DFT results

PET-OMAD-S (machine-learned potential) run on β-zinc pyrovanadate [C2/m], at 12 GPa finished: cell volume per atom = 10.9 Å3/atom [expt.: Zn2V2O7 (C2/m) at ambient pressure: volume 12.71 Å³/atom (diffraction)]
SevenNet-l3i5+D3(BJ) (machine-learned potential) run on InTe (indium(II) telluride) [R3m] finished: cell volume per atom = 34.9 Å3/atom [expt.: InTe (Fm-3m): volume 29.22 Å³/atom (diffraction)]
GGA-PBE run on V2O5 [I4/mmm] finished: cell volume per atom = 15.6 Å3/atom [expt.: V2O5 (Pmmn): volume 12.80 Å³/atom (292 K, diffraction)]
GGA-PBEsol run on CoNi3Ge2Si2 [P4mm] finished: cell volume per atom = 12.0 Å3/atom